1. Y3GaI3 [P-31m]: DFT-PBE crystal density 4.55 g/cm³, energy relative to competing phases 44 meV/atom, crystal binding energy relative to isolated atoms 3.75 eV/atom, D(EF) 0.31 per eV per atom
2. PdPtBr4 [P2/c]: HSE06+D3 magnetic moment 0.00 μB/atom
3. LaScTeSe2 [Pnma]: DFT (r2SCAN) magnetic moment 0.00 μB/atom
4. UPd2Ga3 [P6/mmm]: DFT (r2SCAN) volume per atom 17.6 Å³/atom
5. Cs3FeO(PO4) [Cc]: r2SCAN+U formation enthalpy -2.10 eV/atom
6. CsInSnS4 [P2_1/m]: DFT-PBE crystal density 3.86 g/cm³, crystal binding energy relative to isolated atoms 3.38 eV/atom [measured: CsInSnS4 (β, cubic): density 3.85 g/cm³ (calculated from X-ray cell)]
7. Cs2PbMgF6 [Fm-3m]: DFT-PBE magnetic moment 0.00 μB/atom
8. CuTa(BO3)2 [R-3]: DFT (r2SCAN) crystal density 6.04 g/cm³, crystal binding energy relative to isolated atoms 6.47 eV/atom
9. Bi2SnTe4 [R-3m]: hybrid DFT (HSE06) calculated minimum vertical gap between the valence and conduction bands 0.93 eV, crystal density 7.22 g/cm³, energy relative to competing phases -2 meV/atom [measured: density 7.49 g/cm³ (trigonal, calculated from lattice parameters)]
10. CuAs2O6 [P-31m]: DFT-PBEsol volume per atom 9.9 Å³/atom
11. Tl2MgF4 [I4/mmm]: hybrid DFT (HSE06) calculated VBM–CBM gap 4.69 eV
12. LiVBO4 [Cmcm]: r2SCAN+U crystal density 3.79 g/cm³, energy relative to competing phases 71 meV/atom
13. BaMg2Sb2 [P-3m1]: rev-vdW-DF2 crystal density 4.43 g/cm³, energy relative to competing phases -101 meV/atom [measured: density 4.47 g/cm³ (Al2CaSi2 type, X-ray density)]
14. Cs2TlSrBr5 [Ima2]: DFT (r2SCAN) volume per atom 47.0 Å³/atom
15. Li5SiN3 [Imm2]: DFT (r2SCAN) formation enthalpy -0.86 eV/atom
16. Gd3Bi3O8Cl2 [P4mm]: DFT-PBE formation enthalpy -2.31 eV/atom
17. AgNiBr3 [R-3]: r2SCAN+rVV10 formation enthalpy -0.54 eV/atom
18. ε-W2C: DFT (r2SCAN) formation enthalpy 0.01 eV/atom [measured: W2C (P-3m1): formation enthalpy -26.4 kJ/mol, or -0.0912 eV/atom (298 K)]
19. LiNi2RhO4 [Cmmm]: r2SCAN+U crystal density 6.53 g/cm³, energy relative to competing phases 7 meV/atom
20. HgF2 [Pmm2]: DFT (r2SCAN) volume per atom 14.5 Å³/atom [measured: HgF2 (Fm-3m): volume 14.17 Å³/atom (diffraction)]
21. NaNi2SbO6 [R3]: DFT-PBE volume per atom 10.8 Å³/atom
22. BaSrI4 [Pmc21]: HSEsol volume per atom 44.7 Å³/atom
23. Cs2MnMoF6 [P2/c]: r2SCAN+U site magnetic moment (max.) 4.24 μB, volume magnetization μ0M 0.00 T, energy gain of the FM state over the most stable alternative spin configuration -127 meV per magnetic atom
24. HfTi2N3Cl3 [Aea2]: hybrid DFT (HSE06) calculated minimum vertical gap between the valence and conduction bands 1.96 eV